## GaAlTeO6 [P-42_1m, no. 113]
GGA-PBE results
atomic volume: 10.4 Å3/atom

## LuInGaAlO6 [Cm, no. 8], +2.4% uniaxial strain along [010], other dimensions held
PET-OMAD-S (machine-learned potential) results
E(ε) − E(0): 3.310 meV per atom
σ_uniaxial (tensile > 0): 3.738 GPa

## YSc2AlN4 [P2/m, no. 10], -3% uniaxial strain along [010]
GGA-PBE results
calculated VBM–CBM gap: 0.16 eV

## CoAuCuIn [F-43m], -1.2% biaxial strain in the (110) plane
DFT-LDA results
mass density: 13.10 g/cm³
mean NN distance: 2.593 Å
minimum first-shell distance around In: 2.591 Å
longest In–neighbour distance in the first coordination sphere: 2.639 Å

## BaPbZr2O6 [Amm2, no. 38], at 3 GPa
GGA-PBE results
conduction-band effective mass: 0.62 mₑ

## tau-AlMn [P4/mmm, no. 123]
GGA-PBE results
density of states within about 0.2 eV of the Fermi energy: 0.540 states/eV per atom
Fermi-surface average of vF: 4.629 10⁵ m/s
spin polarization near EF: -39.57 %
Hill shear modulus: 83.28 GPa
VRH-averaged elastic modulus E: 206.2 GPa
elastic constant C11: 286.1 GPa

## MgCuO2 [P-6m2, no. 187], P3m1 order with 50% unlike pairs
r²SCAN results
density of states within about 0.4 eV of the Fermi energy: 0.403 states/eV per atom

## Mg2AlTaO6 [Fm-3m, no. 225]
MACE-MPA-0 (machine-learned potential) results
remark: without LO-TO splitting
ω_max(Γ): 929 1/cm

## GaPb3 [P6_3/mmc, no. 194], +1% biaxial strain in the (0001) plane
SCAN results
density of states within about 0.2 eV of the Fermi energy: 0.542 states/eV per atom
mean biaxial stress (tension positive): 0.918 GPa

## InGaSSe [P-3m1, no. 164], +3.6% biaxial strain in the (0001) plane
PBE+D3(BJ) results
E(ε) − E(0): 17.12 meV per atom
mean biaxial stress (tension positive): 2.901 GPa

## InGaS3 [R3c, no. 161], -1.5% biaxial strain in the (0001) plane
SevenNet-l3i5+D3(BJ) (machine-learned potential) results
remark: without LO-TO splitting
ω_max(Γ): 353 1/cm

## HfZrNbN3 [I4mm, no. 107], +1.6% biaxial strain in the (001) plane, other dimensions held
SevenNet-l3i5 (machine-learned potential) results
E(ε) − E(0): 11.98 meV per atom
mean biaxial stress (tension positive): 9.863 GPa

## ScP2S4Cl [P4/mmm, no. 123]
SCAN results
remark: doubtful: it includes the strain energy of another functional's geometry
enthalpy of formation: -0.53 eV per atom

## Fe2GaP [P2_1, no. 4]
GGA-PBE results
total magnetic moment per atom: 0.51 μB/atom

## GaSb3Se3Te3 [P3m1, no. 156]
PBE+D3(BJ) results
calculated VBM–CBM gap: 0.23 eV

## B2 TiAl [Pm-3m, no. 221]
GGA-PBE results
density of states within about 0.2 eV of the Fermi energy: 1.139 states/eV per atom
Fermi-surface average of vF: 2.743 10⁵ m/s

## rosiaite (PbSb2O6), +1.5% biaxial strain in the (11-20) plane
GGA-PBE results
lattice parameter a: 5.413 Å
lattice constant c: 5.550 Å
mass density: 6.531 g/cm³
mean NN distance: 2.083 Å
minimum first-shell distance around Sb: 2.013 Å
longest Sb–neighbour distance in the first coordination sphere: 2.028 Å
experiment: unstrained PbSb2O6 (PbSb2O6 type, P-31m): a = 5.3, c = 5.37 Å

## NaLiFe2F6 [Amm2, no. 38], -2% uniaxial strain along [001]
DFT-LDA results
total magnetic moment per atom: 0.80 μB/atom

## PbF2 [Fm-3m], +1.2% biaxial strain in the (001) plane
vdW-DF results
remark: doubtful
hole eff. mass (directional harmonic avg.): 5.896 mₑ

## SnSiO4 [Cmmm]
GGA-PBE results
minimum optical phonon frequency ω_min at the Γ point (imaginary modes negative): 141.3 1/cm

## Ga4Se3S [Cm, no. 8]
PET-OMat-S+D3(BJ) (machine-learned potential) results
atomic volume: 23.7 Å3/atom

## TiAl3-type TaNi3
rev-vdW-DF2 results
remark: doubtful: it includes the strain energy of another functional's geometry
enthalpy of formation: -0.38 eV per atom

## BiP6 [C2/m, no. 12], +1.5% uniaxial strain along [001]
r²SCAN results
density of states within about 0.2 eV of the Fermi energy: 0.386 states/eV per atom

## wurtzite CdS [P6_3mc, no. 186], +1% biaxial strain in the (10-10) plane
Stillinger-Weber (force field) results
remark: without LO-TO splitting
ω_max(Γ): 379 1/cm
experiment: CdS (F-43m): highest zone-centre phonon 246 cm⁻¹ (film, 4.1 nm, 100 K, in situ resonant Raman)

## CuZr [Pm-3m, no. 221], -0.8% uniaxial strain along [110]
MACE-MPA-0 (machine-learned potential) results
atomic volume: 17.5 Å3/atom

## Ti4NbN5 [C2/m], +2% biaxial strain in the (010) plane, other dimensions held
GGA-PBEsol results
calculated VBM–CBM gap: 0.00 eV

## HfZrN2F2 [P-4m2, no. 115], +2% uniaxial strain along [110]
GW (G0W0@PBE) results
calculated VBM–CBM gap: 4.62 eV

## W3MoSe6Te2 [P3m1, no. 156]
PBE+D3(BJ) results
calculated lowest direct bandgap: 1.147 eV

## Hg2SSe [R-3m, no. 166], on the lattice of Pb2SSe
DFT-LDA results
density of states within about 0.2 eV of the Fermi energy: 0.542 states/eV per atom
Fermi-surface average of vF: 4.005 10⁵ m/s

## BiSbSeTe2, two-dimensional crystal
PBE+D3(BJ) results
remark: doubtful
electron affinity: 4.32 eV

## SrCaZr2O6 [P4/mmm, no. 123]
rigid-ion Morse (force field) results
remark: without LO-TO splitting
ω_max(Γ): 920 1/cm

## zinc-blende HgSe, +2.4% biaxial strain in the (001) plane
GGA-PBEsol results
calculated VBM–CBM gap: 0.00 eV
experiment: unstrained HgSe (F-43m): band gap 0.0 eV (zero-gap material)